compound & symmetry & case & functional & remark & result & lab value \\
\hline
aluminum nitride & - & - & PBEsol+D3(BJ) & - & cell volume per atom 10 Å³/atom & volume = 10.43 Å³/atom (diffraction) \\
Ca2 Lu1 S3 & P-3m1 & - & optB88-vdW & without LO-TO splitting & ω_max(Γ) 311 cm-1 & - \\
LiSr2AgO4 & P4/mmm & -3% uniaxial strain along [001] & r²SCAN & - & calculated VBM–CBM gap 1.0 eV & - \\
Ca3 In2 Mg3 & P-62m & - & r²SCAN & - & cell volume per atom 29 Å³/atom & - \\
Ca1 S3 Sn2 & I4/mmm & - & PET-OMAD-S (machine-learned potential) & - & B_0 58 GPa & - \\
As1 In4 P2 Sb1 & P3m1 & - & GGA-PBEsol & - & B_0 56 GPa & - \\
Hg3SSeTe & P3m1 & - & Stillinger-Weber (force field) & - & B_0 51 GPa & - \\
aluminum phosphide & P4_2/mnm & - & BLYP & - & formation energy per atom -0.8 eV/atom & AlP (F-43m): formation enthalpy = -39.8 kcal/mol (298 K) \\
pyrite-type tin dioxide & - & +2.25% shear strain between [110] and [001] & rigid-ion Morse (force field) & - & E_strain 2.139 meV atom⁻¹; shear stress component 2.733 GPa & - \\
Ag1 Ca2 & I4/mmm & - & BEEF-vdW & - & formation energy per atom -0.2 eV/atom & - \\
Tl2SnPbS3 & Cm & - & HSE & - & calculated VBM–CBM gap 0.8 eV & - \\
O9 Sr3 Ti2 Zr1 & P-3m1 & +2.4% biaxial strain in the (0001) plane & PET-OMAD-S+D3(BJ) (machine-learned potential) & - & E_strain 13.98 meV atom⁻¹; average in-plane stress (σ_xx + σ_yy)/2 (tensile > 0) 7.456 GPa & - \\
Sc2MgSi2 & P4/mbm & - & r²SCAN & - & calculated VBM–CBM gap 0.0 eV & - \\
Ca2Sn3O8 & C2/m & - & B3LYP & - & calculated VBM–CBM gap 4.4 eV & - \\
indium monoselenide & C2/m & - & rVV10 & - & cell volume per atom 31 Å³/atom & - \\
Fe6Al3VSi2 & Cmmm & -0.8% uniaxial strain along [001] & AM05 & - & DOS within ~0.4 eV of E_F 0.753 states/eV per atom & - \\